{"compound": "copper cobalt oxide CuCo3O6", "space_group": "No. 12", "system": "(13-3) surface", "method": "r²SCAN", "workfunction [eV]": 5.96}
{"compound": "α-trisilicon tetranitride", "system": "gap: HSE06, wavelength: 589, thickness: 500", "method": "r2SCAN with independent particles and HSE06's gap", "spread of the absorption onset energy E_onset between polarisations [eV]": 0.02, "α at λ = 589 nm [per μm]": 0.00, "theoretical maximum solar cell efficiency for a film 500 nm thick [%]": 0.0, "electronic contribution to the relative permittivity at the independent-particle level": 3.83, "Abbe number": 54.5, "experimental value": "Si3N4 (P63/m): electronic permittivity = 4"}